Computed values

Q: What does r2SCAN give for AgCuCdSiS$_4$ in Pc, #7?
A: The density ρ is 4.42 g/cm³, the decomposition energy ΔE$_d$ (compound minus competing phases) is -2 meV atom⁻¹ and the energy of cohesion is 3.65 eV per atom.

Q: What does r2SCAN+rVV10 give for C$_2$N$_2$Se in Cmce, #64?
A: The cell volume per atom is 20.2 A^3/atom.
Measurements on C2N2Se (Pbca) find a volume of 18.94 Å³/atom (200 K, diffraction).